With SG4, we obtain for orthorhombic Cd<sub>2</sub>SnSiP<sub>4</sub> (Ama2, orthorhombic) a volume of 22.9 Å³ per atom.

Calculations on the trigonal Sr<sub>3</sub>SSe<sub>2</sub>(11-20) surface (P-3m1, trigonal) (6.5 Å thick film) with r2SCAN+D3(BJ)-ATM yield a calculated band gap of 1.64 eV.

With DFT-PBEsol, we obtain for Hg3ZnSe2Te2 (R3m) an elastic constant C44 of 13.59 GPa, a Poisson's ratio (Hill average) of 0.360, a longitudinal speed of sound in a polycrystal of 2.970 km/s, a transverse speed of sound in a polycrystal of 1.387 km/s and an elastic Debye temperature of 149.7 K.

Calculations on monoclinic Rb<sub>4</sub>IrO<sub>4</sub> (C2/m, monoclinic) with DFT-PBEsol (remark: doubtful: two programs disagree under PBEsol) yield a magnetic moment of 0.33 μB per atom.

With DFT-PBEsol, we obtain for Zr substituting for Ti in Hf2TiO6 (P42/mnm) (1 in 4) a substitution energy of -1.00 eV.

With DFT (r2SCAN), we obtain for rhombohedral Ir<sub>2</sub>Ni<sub>3</sub> (R-3m, rhombohedral) a lattice constant a of 2.633 Å, a lattice constant c of 31.05 Å, a density of 14.98 g/cm³, a mean distance to the nearest neighbour of 2.543 Å and a shortest distance between two atoms of 2.468 Å.

Calculations on monoclinic La<sub>2</sub>WMoC<sub>3</sub> (Cm, monoclinic) with optPBE-vdW yield a density of states within about 0.4 eV of the Fermi level of 0.500 states/eV per atom.

Calculations on a Si substitutional on Ga (next to 7 Ga, 6 Ni and 1 Sc) in orthorhombic ScNi<sub>5</sub>Ga<sub>7</sub> (Imm2, orthorhombic) (14.3% Si doping) with r2SCAN+rVV10 (remark: doubtful: the average over energy may be far from the value at the Fermi level itself, and can even change the other way) yield a density of states within about 0.4 eV of the Fermi level of 0.427 states/eV per atom.

Calculations on a neutral N vacancy (site 1 of 5) in InGa5N5Sb (P3m1) (36-atom cell) with DFT-PBEsol yield a density of states within about 0.4 eV of the Fermi level of 0.097 states/eV per atom.

Calculations on a free-standing 2D crystal of monoclinic In<sub>3</sub>Ga<sub>5</sub>Se<sub>4</sub>S<sub>4</sub> (Pm, monoclinic) (2 ML) with r2SCAN+D3(BJ) yield a hole mass (harmonic mean over directions) of 5.723 m_e.

With EAM (force field), we obtain for the monoclinic CoNi<sub>4</sub>Cu<sub>5</sub>(100) surface (C2/m, monoclinic) (12.4 Å thick film) a surface energy of 1.86 J/m².

With Stillinger-Weber (force field), we obtain for rhombohedral CdHg<sub>2</sub>Zn<sub>2</sub>S<sub>5</sub> (R3m, rhombohedral) (remark: without LO-TO splitting) a highest zone-center phonon of 447 cm⁻¹.

Calculations on Ga3PtAg12 (Im-3m) with DFT (r2SCAN) yield a volume of 16.8 Å³ per atom.

With DFT (r2SCAN), we obtain for monoclinic Ti<sub>2</sub>NiAs (P2<sub>1</sub>/m, monoclinic) a shortest distance between two atoms of 2.363 Å.

With DFT-PBEsol, we obtain for the neutral Sc vacancy (site 4 of 4) in trigonal Sc<sub>4</sub>InGa<sub>3</sub>N<sub>8</sub> (P3m1, trigonal) (48 atoms per supercell, pure elements as reference) a formation energy of 9.91 eV.

With hybrid DFT (HSE06), we obtain for cubic zirconium pyrovanadate (ZrV<sub>2</sub>O<sub>7</sub>) (Pa-3, cubic) a formation energy of -2.81 eV per atom.

In experiments on TiPt8 (I4/mmm), the volume is 14.96 Å³/atom (diffraction). With DFT (r2SCAN), we obtain for tetragonal TiPt<sub>8</sub> (I4/mmm, tetragonal) a volume of 15.2 Å³ per atom.

Calculations on InSnI3 (C2/m) with DFT-PBEsol yield a volume of 39.0 Å³ per atom.

With DFT-PBEsol, we obtain for the cubic Cs<sub>2</sub>NaTiBr<sub>6</sub>(110) surface (Fm-3m, cubic) (7.7 Å thick film) an ionization energy of 4.00 eV.

Calculations on Zr2Pd2InBi (I-42d) with DFT (r2SCAN) (remark: doubtful) yield an electron effective mass of 0.57 electron masses.

With SCAN+rVV10, we obtain for the tetragonal MgY<sub>2</sub>Sc(110) surface (P4mm, tetragonal) (14.9 Å thick film) a calculated band gap of 0.00 eV.

Calculations on monoclinic TiPt<sub>3</sub>S<sub>3</sub>TeSe<sub>4</sub> (Cm, monoclinic) with vdW-DF yield a density of states within about 0.4 eV of the Fermi level of 0.202 states/eV per atom.

With DFT (r2SCAN), we obtain for the rhombohedral CoPt<sub>3</sub>(11-20) surface (R-3m, rhombohedral) (13.6 Å thick film) a density of states within about 0.2 eV of the Fermi level of 0.966 states/eV per atom, a spin polarisation near the Fermi level of -25.72 % and a largest spin moment on one atom of 2.309 μB.

Calculations on triclinic Ag<sub>4</sub>Ga<sub>4</sub>Se<sub>7</sub>S (P1, triclinic) with DFT (r2SCAN) yield a hole mass (harmonic mean over directions) of 0.310 m_e and an energy of mixing from AgGaS2 and AgGaSe2 in the Pna21 structure of 1.180 meV/atom.